Sn2TiO6 in P-31m, #162 was studied in DSH, where its calculated energy gap equals 4.88 eV.
Within HSE06+D3(BJ), Sn4S4SeTe3 in P3m1, #156 (+1% biaxial strain in the (0001) plane) is found to have a calculated energy gap of 0.00 eV.
ordered Hf0.5Zr0.5O2 in I4_1/amd, #141 was studied in MACE-MPA-0+D3(BJ) (machine-learned potential), where its heat of formation equals -3.64 eV/atom.
Within PBEsol, SrCrO4 (strontium chromate) in Pnma, #62 is found to have a calculated energy gap of 2.65 eV. When SrCrO4 (P21/c) is measured, the band gap is 2.44 eV.
Within HSE06, TiMnPtTl in F-43m (remark: doubtful) is found to have a net spin moment of 0.81 Bohr magnetons per atom.
Within r2SCAN, Ga3Al4P6As in R3m is found to have an electron band mass of 0.35 m0.
Within r2SCAN, TiTa4Hf5 in P4/mmm is found to have a mean density of states in a window of roughly ±0.2 eV centred on EF of 1.588 states/eV per atom, a Hill shear modulus of 38.03 GPa, a VRH Young's modulus of 103.9 GPa, an elastic modulus C11 of 158.3 GPa, an elastic modulus C12 of 132.1 GPa and an elastic modulus C13 of 102.1 GPa.
InTaNbC in P-3m1, #164 was studied in PBEsol (remark: without LO-TO splitting), where its highest-frequency Γ mode without LO–TO splitting equals 676 cm^-1.
Al4PtCoRh2 in R-3m, #166 (-1% biaxial strain in the (0001) plane) was studied in HSE06, where its net spin moment equals 0.23 Bohr magnetons per atom.
fcc platinum (-1.2% uniaxial strain along [001]) was studied in r2SCAN, where its V/N equals 15.3 Å3/atom. As measured, unstrained Pt (Fm-3m) has a volume of 15.08 Å³/atom (diffraction).
Within SG4, Al2Ir3Nb in P4/mmm, #123 (remark: without LO-TO splitting) is found to have a highest-frequency Γ mode without LO–TO splitting of 409 cm^-1.
Within PBEsol, Ag2HgGeSSe3 in Cm is found to have a heat of formation of -0.19 eV/atom.
Within r2SCAN, Ni3Sn-type InNi3 (at 12 GPa) is found to have a V/N of 11.9 Å3/atom.
Within MS-PBEl, Zr3Se2 in I4/mmm, #139 is found to have a mean density of states in a window of roughly ±0.2 eV centred on EF of 0.350 states/eV per atom.
Within SG4, Sr2CoGe in R3m (-2% uniaxial strain along [0001]) (remark: doubtful) is found to have a ⟨vF⟩ of 2.566 10⁵ m/s.
Within r2SCAN, CuPd2Ta in I4/mmm, #139 is found to have a heat of formation of -0.32 eV/atom.
C8H8BrNO2 in P2_1, #4 was studied in HSE06+D3(BJ), where its calculated energy gap equals 3.29 eV.
GaRe2C in P6_3/mmc, #194 was studied in LDA (remark: doubtful: it includes the strain energy of another functional's geometry), where its heat of formation equals 0.29 eV/atom.
Within LAK, post-perovskite magnesium metagermanate in Cmcm, #63 is found to have a V/N of 9.3 Å3/atom. Experiment gives MgGeO3 (C2/c) a volume of 10.88 Å³/atom (293 K, diffraction).
Within MACE-MPA-0 (machine-learned potential), Ga2AgCo4Fe in P4/mmm, #123 is found to have a Hill shear modulus of 53.37 GPa, a VRH Young's modulus of 144.6 GPa, an elastic modulus C11 of 275.0 GPa, an elastic modulus C12 of 78.54 GPa, an elastic modulus C13 of 157.1 GPa and an elastic modulus C33 of 169.1 GPa.
GeC (germanium carbide) in P3m1, #156 was studied in r2SCAN, where its electron band mass equals 0.45 m0.
RuIr6Ni in P4/mmm was studied in r2SCAN, where its mean density of states in a window of roughly ±0.2 eV centred on EF equals 0.982 states/eV per atom, its Hill shear modulus equals 212.0 GPa, its VRH Young's modulus equals 529.5 GPa, its elastic modulus C11 equals 577.1 GPa, its elastic modulus C12 equals 241.7 GPa and its elastic modulus C13 equals 238.1 GPa.
Hg3Ni2Zr in P6/mmm, #191 was studied in SCAN, where its calculated energy gap equals 0.00 eV.
GaCd3Sr4 in Pmm2, #25 was studied in PBEsol, where its heat of formation equals -0.30 eV/atom.